Calculated properties

Formula, Symmetry, Case, Theory, Remark, Volume per atom [A^3/atom], experiment
orthorhombic Ti₅Ga, Cmmm, -, r2SCAN+SOC, -, 16.6, -
cubic Ti₆IrBi, Pm-3, at 6 GPa, HISS, -, 16.1, -
cubic LiNbRuPb, F-43m, -, PBEsol, -, 16.0, -
tetragonal Cs₂N₃Br, P4/mbm, -, PBEsol, -, 26.7, -
tetragonal BaBiSe₂F, P4/nmm, +1.5% uniaxial strain along [110], SevenNet-0 (machine-learned potential), -, 28.0, -
tetragonal BaSrCa₄P₂Bi₂, I4mm, -, PBEsol, -, 35.4, -
trigonal Ca₃Sc₃Sn₂TaO₁₄, P321, at 3 GPa, r²SCAN, -, 13.7, -
Pb5CdSe3Te3, P3m1, -, HSE06, -, 30.7, -
tetragonal In₄GaN₅, I-4, +2.4% biaxial strain in the (001) plane, HSE06, -, 14.8, -
triclinic C₇H₁₀N₂O₂, P-1, -, r2SCAN+D3(BJ), doubtful: two programs disagree under rVV10, 8.2, volume = 9.08 Å³/atom (diffraction)
tetragonal HfVSb, I4/mmm, -, PBEsol, -, 18.7, -
orthorhombic CaZrO3, Pnma, at 8 GPa, MACE-MPA-0 (machine-learned potential), -, 12.7, CaZrO3 (Pnma) at ambient pressure: volume = 12.87 Å³/atom (diffraction)